Calculated properties

With PET-OMAD-S (machine-learned potential), we obtain for Sc2GaAlSe6 (R3) an enthalpy of formation of -1.1 eV atom⁻¹.

Calculations on In on the Si site (In_Si) in a sheet of SiTe2 (8.33% In) with DFT-LDA (remark: doubtful: the k-mesh, or the interpolation on it, may be too coarse) yield a density of states N(E) averaged over approximately EF ± 0.4 eV of 0.506 states/eV per atom.

Calculations on a neutral missing O atom (v_O) (site 1 of 2) in tetragonal KTaO3 (P4/mmm, No. 123) (under -1% of biaxial strain in the (001) plane, 30-atom cell) with DFT (PBEsol) (remark: doubtful: the moment doesn't fit the electron count, so bands are partly filled on this k-mesh) yield a total spin moment ms of the cell of 1.177 Bohr magnetons and a highest spin moment of any atom of 0.166 Bohr magnetons.

With DFT (PBEsol), we obtain for vanadium on the Ti site in monoclinic SrTiO3 (Pm, No. 6) (1 in 6) a total spin moment ms of the cell of 0.915 Bohr magnetons and a highest spin moment of any atom of 0.482 Bohr magnetons.

Calculations on Bi substituting for Nb in BaNbS3 (P63/mmc) (1 in 6) with DFT (PBEsol) yield a substitution energy E_sub of 3.0 eV.

Calculations on a neutral Zr-on-Hf antisite defect (Zr_Hf) in tetragonal ordered Hf0.5Zr0.5O2 (P-4m2, No. 115) (24-atom cell) with HSE06@PBE yield a calculated largest energy gap near the Fermi level of 6.210 eV and a calculated ε(lowest unoccupied) − ε(highest occupied) of 6.210 eV.

With r2SCAN+D3(BJ), we obtain for a 2D sheet of monoclinic ordered HfS0.5Se1.5 (Pm, No. 6) (1 layer) a calculated E_gap of 1.0 eV. As measured, bulk HfS0.5Se1.5 (alloy, P-3m1) has a band gap of 1.35 eV (300 K, optical absorption edge).

Calculations on the (11-20) surface of RuIr (R-3m) (9.4 Å film) with DFT (PBE) yield a work function φ of 4.7 eV.

With r2SCAN meta-GGA, we obtain for rhombohedral InGaAsBi(11-20) (R3m, No. 160) (6.6 Å film) a conduction band minimum below the vacuum level of 4.4 eV.

Calculations on rock-salt RbH (Fm-3m, No. 225) with WC yield a volume of 26 A^3/atom. Experiment gives it a volume of 27.50 Å³/atom (diffraction).

Calculations on orthorhombic WMo2 (Fmmm, No. 69) with DFT (PBE) yield a volume of 16 A^3/atom.

Calculations on rhombohedral ordered Cd0.5Zn0.5Se (R3m, No. 160) with HSE06@PBE yield a calculated E_gap of 1.5 eV. Experiment gives Cd0.5Zn0.5Se (alloy, F-43m) a band gap of 2.1 eV (experimental value quoted from Adachi's 2009 compilation).